DFT results

[DFT-r2SCAN] columbium carbide (NbC) in P-6m2: volume = 11.6 Å^3/atom; vs experiment: NbC (Fm-3m): volume 11.16 Å³/atom (diffraction)
[DFT-r2SCAN] Sr5CaZn4 in P4/mmm: volume = 33.0 Å^3/atom
[DFT-PBEsol] Y2Ni4AlGe3 in P-4m2: volume = 15.5 Å^3/atom
[DFT-r2SCAN] PdPtGe in I-4m2: volume = 16.5 Å^3/atom
[EAM (force field)] Au3Cu in Pmmm: volume = 15.4 Å^3/atom; vs experiment: Au3Cu (Pm-3m): volume 15.58 Å³/atom (diffraction)
[DFT-r2SCAN] Cu2FeAlO4 in P-3m1: volume = 10.6 Å^3/atom
[DFT-r2SCAN] trinickel silicide (Ni3Si) in Pm-3m: volume = 10.4 Å^3/atom
[DFT-r2SCAN] Sc4V3FeO12 in P-1: volume = 10.2 Å^3/atom
[DFT-HSE06] Ag2SiSTe2 in Cmc21: volume = 27.1 Å^3/atom
[MACE-MPA-0 (machine-learned potential)] PdNi2Al3 in P4/mmm: volume = 12.8 Å^3/atom
[r²SCAN+rVV10] Ta3Fe in Pm-3n: volume = 15.9 Å^3/atom
[DFT-r2SCAN] Ba2NaLiTe2F2 in P-4m2: volume = 26.3 Å^3/atom